Computed values

Mg₂ZrO₄ [Imma, orthorhombic] was studied in rigid-ion Morse (force field), where its average volume per atom equals 12.0 A^3/atom.
LaYNiCu [Amm2, orthorhombic] was studied in PET-OMat-S (machine-learned potential), where its average volume per atom equals 22.4 A^3/atom.
Within DFT (r2SCAN), CsTlIn₂Cl₄ [P2/m, monoclinic] is found to have an average volume per atom of 35.3 A^3/atom.
In2Al3As4Sb [R3m] was studied in SevenNet-l3i5 (machine-learned potential), where its average volume per atom equals 27.4 A^3/atom.
Within optB88-vdW, zirconium orthogermanate (ZrGeO₄) [I4₁/a, tetragonal] is found to have an average volume per atom of 10.8 A^3/atom. Experiment gives it a volume of 10.41 Å³/atom (diffraction).
ordered AlP₀.₅Sb₀.₅ [P3m1, trigonal] (at 4 GPa) was studied in DFT-PBEsol, where its average volume per atom equals 23.2 A^3/atom.
Sc4SnC2Sb [P-6m2] was studied in hybrid DFT (HSE06), where its average volume per atom equals 18.0 A^3/atom.
CrAl₄ [Im-3m, cubic] was studied in DFT-PBEsol, where its average volume per atom equals 18.0 A^3/atom.
Within DFT-PBEsol, MgZn₅S₄Se₂ [P3m1, trigonal] (+2% biaxial strain in the (0001) plane) is found to have an average volume per atom of 21.3 A^3/atom.
rutile-type ruthenium oxide (+3% biaxial strain in the (110) plane) was studied in SevenNet-l3i5 (machine-learned potential), where its average volume per atom equals 11.2 A^3/atom. When unstrained RuO2 (P42/mnm) is measured, the volume is 10.45 Å³/atom (diffraction).
Within DFT-PBEsol, Ba₂Sr₂Ti₂Te₇Se [P1, triclinic] (at 2 GPa) is found to have an average volume per atom of 32.0 A^3/atom.
Within DFT (r2SCAN), Ca₂Rh₃Mg [R-3m, rhombohedral] is found to have an average volume per atom of 18.5 A^3/atom.
Within DFT-PBEsol, ordered AlP₀.₂₅Sb₀.₇₅ [P-4m2, tetragonal] is found to have an average volume per atom of 26.7 A^3/atom.
Within PET-OMat-S (machine-learned potential), Hf₂TaNbGe₂ [Immm, orthorhombic] is found to have an average volume per atom of 18.4 A^3/atom.
Within rSCAN, L12 TiPt₃ [Pm-3m, cubic] is found to have an average volume per atom of 15.1 A^3/atom. When it is measured, the volume is 14.80 Å³/atom (diffraction).
Within OFR2, aluminium tantalate (AlTaO₄) [F-43m, cubic] is found to have an average volume per atom of 23.8 A^3/atom. When AlTaO4 (C2/m) is measured, the volume is 11.73 Å³/atom (diffraction).